DFT results

r²SCAN run on ScNb2N3 (space group C2/m) finished: atomic volume = 10.8 Å³ per atom
r2SCAN+U+rVV10 run on Cu3B2O6 (space group P-1, no. 2) finished: atomic volume = 9.9 Å³ per atom; vs measured: volume 10.25 Å³/atom (diffraction)
r²SCAN run on GaB6 (space group R-3m, no. 166) finished: atomic volume = 9.7 Å³ per atom
r²SCAN run on Be5Pd2Rh4 (space group I4/mmm, no. 139) finished: atomic volume = 11.1 Å³ per atom
r2SCAN+rVV10 run on CaLu2ZrS6 (space group C2/m) finished: atomic volume = 24.4 Å³ per atom
r²SCAN run on InPO4 (space group I41/amd, no. 141) finished: atomic volume = 11.0 Å³ per atom; vs measured: InPO4 (Cmcm): volume 11.75 Å³/atom (diffraction)
GGA-PBEsol run on BiAsO4 (space group P21/c) finished: atomic volume = 13.4 Å³ per atom; vs measured: volume 13.35 Å³/atom (diffraction)
r²SCAN run on Cu2SeS (space group P-4m2, no. 115) finished: atomic volume = 18.6 Å³ per atom
r2SCAN+rVV10 run on Ba19Se21 (space group P-1, no. 2) finished: atomic volume = 35.8 Å³ per atom
r2SCAN+rVV10 run on MoSn31Se32 (space group Cm, no. 8) finished: atomic volume = 26.9 Å³ per atom
r²SCAN run on Al12C3N8 (space group R3m, no. 160) finished: atomic volume = 10.8 Å³ per atom
r2SCAN+U+rVV10 run on Fe3Na4Ge3O12Cl (space group P-43n, no. 218) finished: atomic volume = 16.8 Å³ per atom
r2SCAN+U run on MnTi3O8 (space group P2/m) finished: atomic volume = 10.2 Å³ per atom
GGA-PBEsol run on Hf4AgB6Bi (space group P3m1, no. 156) finished: atomic volume = 12.9 Å³ per atom
r2SCAN+rVV10 run on GaRu2P (space group P21, no. 4) finished: atomic volume = 13.6 Å³ per atom
HSE06 run on PtBaTeO6 (space group P312, no. 149) finished: atomic volume = 15.4 Å³ per atom
r²SCAN run on Au18Ag12Cu3Pt2Pd (space group P-3m1, no. 164) finished: atomic volume = 16.7 Å³ per atom
r²SCAN run on Ni3K2C14Te4 (space group P6/m, no. 175) finished: atomic volume = 17.5 Å³ per atom
r²SCAN run on NbK2SbO6 (space group Fm-3m, no. 225) finished: atomic volume = 12.6 Å³ per atom
r²SCAN run on NiMn11P23N (space group P1, no. 1) finished: atomic volume = 13.5 Å³ per atom
r2SCAN+rVV10 run on ThTl2Te3 (space group C2/m, no. 12) finished: atomic volume = 36.9 Å³ per atom
r²SCAN run on ScRbO2 (space group P63/mmc, no. 194) finished: atomic volume = 14.6 Å³ per atom; vs measured: volume 14.63 Å³/atom (diffraction)
r²SCAN run on MgIn2Se4 (space group I-4) finished: atomic volume = 28.8 Å³ per atom
r2SCAN+rVV10 run on Bi3Ag (space group Imm2, no. 44) finished: atomic volume = 28.8 Å³ per atom